Computed values

| Crystal | Space group | Method | Remark | Result | measured |
|---|---|---|---|---|---|
| copper(II) hexafluorozirconate (CuZrF6) | P21/c, No. 14 | r2SCAN | doubtful: it includes the strain energy of another functional's geometry | ΔE relative to the P-1 configuration 122.9 meV atom⁻¹ | - |
| ZnCu3Mg2S6 | P2/m, No. 10 | BLYP | - | computed band gap Eg 0.0 eV | - |
| Cr5VTa4 | P4/mmm, No. 123 | r2SCAN | - | E_f 0.1 eV atom⁻¹ | - |
| Pb5Se7 | C2/m, No. 12 | PBEsol | - | average DOS within approximately ±0.4 eV of the Fermi level 0.490 states/eV per atom | - |
| Hg2BeSSe2 | Cmc21, No. 36 | PET-MAD-S 1.6 (machine-learned potential) | - | mean atomic volume 23 Å3/atom | - |
| Co2Fe5 | C2/m, No. 12 | LDA | doubtful: it includes the strain energy of another functional's geometry | E_f 0.0 eV atom⁻¹ | - |
| TiRhAgAl | I-4m2 | HSE12s | - | lowest zone-center optical phonon frequency (negative if imaginary) 102.3 cm-1 | - |
| CrSn2O6 | P42/mnm | PBEsol | - | E_f -1.8 eV atom⁻¹ | - |
| Mg2ZnHgTe4 | Amm2 | HSE06 | - | volumetric mass density 5.212 g/cc; mean distance to the closest neighbouring atom 2.735 angstrom; cell length a 9.082 angstrom; cell length b 9.024 angstrom; cell length c 12.83 angstrom | - |
| Cr2Mo2C3 | C2/m, No. 12 | PBEsol | - | E_f -0.1 eV atom⁻¹ | - |
| UNaO4 | R-3m, No. 166 | r2SCAN | - | mean atomic volume 13 Å3/atom | volume = 13.28 Å³/atom (diffraction) |
| PbIn3Ru2 | Fmmm, No. 69 | r2SCAN | - | average DOS within approximately ±0.4 eV of the Fermi level 0.529 states/eV per atom | - |